First-principles data

Crystal; Symmetry; Case; Functional; Atomic volume [A^3/atom]; experiment
orthorhombic SiC3; Imm2, no. 44; -; PBEsol; 8.1; -
zinc-blende silver iodide; -; I-4m2 symmetry prior to optimization; PBE+D3(BJ); 34.3; volume 34.31 Å³/atom (diffraction)
YLuO3; P3m1; +2% biaxial strain in the (11-20) plane; PET-MAD-S 1.6 (machine-learned potential); 13.4; -
CuI; P3m1; +2% biaxial strain in the (0001) plane; r2SCAN+D3(BJ); 26.8; unstrained CuI (F-43m): volume 27.74 Å³/atom (diffraction)
orthorhombic B2NP; Cmm2, no. 35; -; optB88-vdW; 13.0; -
orthorhombic InGaAlP3; Imm2, no. 44; -; PET-OMAD-S (machine-learned potential); 21.9; -
hexagonal Ti2PBr; P-6m2, no. 187; (0001) biaxial strain, ε = +1%; PBE; 17.3; -
orthorhombic PtIrGe2; Pmc21, no. 26; (001) biaxial strain, ε = +0.8%; PBEsol; 15.9; -